CaCuIn<sub>3</sub> (#62); r2SCAN+rVV10; bulk modulus 60 GPa
Cd4BeSe5 (I-4); DFT-LDA; bulk modulus 62 GPa
antiperovskite La<sub>3</sub>InO (#221); r2SCAN+rVV10; bulk modulus 73 GPa
LuAlO<sub>3</sub> perovskite; r2SCAN+rVV10; bulk modulus 226 GPa
CdTiNb<sub>2</sub>O<sub>8</sub> (#3); r2SCAN meta-GGA; bulk modulus 160 GPa
CdSnSbAs (Cc); r2SCAN+rVV10; bulk modulus 51 GPa
Bi<sub>7</sub>Cu<sub>16</sub>NbO<sub>32</sub> (#5); r2SCAN+U; bulk modulus 157 GPa
ScPdPt<sub>6</sub> (#123); r2SCAN meta-GGA; bulk modulus 232 GPa
Ti2VNi12Al (P-6m2); r2SCAN meta-GGA; bulk modulus 218 GPa
γ-MgH<sub>2</sub> (#60); r2SCAN+rVV10; bulk modulus 52 GPa; vs lab value: bulk modulus 44 GPa (295 K)
TiTa4Nb4 (I4/mmm); r2SCAN meta-GGA; bulk modulus 176 GPa
KPtIn<sub>3</sub> (#107); r2SCAN+rVV10; bulk modulus 45 GPa
Sc<sub>6</sub>FeTe<sub>2</sub> (#189); r2SCAN meta-GGA; bulk modulus 71 GPa
La<sub>5</sub>Ge<sub>2</sub>C<sub>2</sub> (#55); r2SCAN+rVV10; bulk modulus 60 GPa
AgNb3O8 (Ibam); r2SCAN meta-GGA; bulk modulus 195 GPa
Cs<sub>2</sub>HgNiCl<sub>6</sub> (#139); r2SCAN+rVV10; bulk modulus 40 GPa
Ca<sub>2</sub>CdAs<sub>2</sub> (#8); r2SCAN+rVV10; bulk modulus 52 GPa
Na<sub>5</sub>TbMo<sub>4</sub>O<sub>16</sub> (#88); r2SCAN meta-GGA; bulk modulus 56 GPa
Y<sub>3</sub>ZnN (#221); GGA-PBEsol; bulk modulus 89 GPa
Hf2TiN (R-3m); r2SCAN meta-GGA; bulk modulus 150 GPa
witherite (BaCO3) (Pnma); r2SCAN meta-GGA; bulk modulus 54 GPa; vs lab value: bulk modulus 50 GPa (witherite, isothermal, pressure derivative assumed 4, DAC compression)
Hg2Sn3Se8 (C2/m); r2SCAN+rVV10; bulk modulus 37 GPa
GaAlSb<sub>2</sub> (#160); r2SCAN+rVV10; bulk modulus 57 GPa
LaNi3Ge2 (Imma); r2SCAN meta-GGA; bulk modulus 130 GPa
PaMnSi<sub>2</sub> (#62); r2SCAN+rVV10; bulk modulus 128 GPa
NiNb<sub>3</sub>S<sub>6</sub> (#182); r2SCAN meta-GGA; bulk modulus 88 GPa
Hf<sub>4</sub>O (#64); r2SCAN meta-GGA; bulk modulus 146 GPa
Ca<sub>2</sub>Au<sub>6</sub>Ge<sub>3</sub> (#189); r2SCAN meta-GGA; bulk modulus 83 GPa
Ga<sub>4</sub>GeSb<sub>2</sub>Te (#121); r2SCAN meta-GGA; bulk modulus 53 GPa
delafossite CuRhO2 (R-3m); r2SCAN+U; bulk modulus 180 GPa
MnTi<sub>2</sub>O<sub>4</sub> (#88); r2SCAN+U+rVV10; bulk modulus 167 GPa
NbMn (#221); r2SCAN meta-GGA; bulk modulus 232 GPa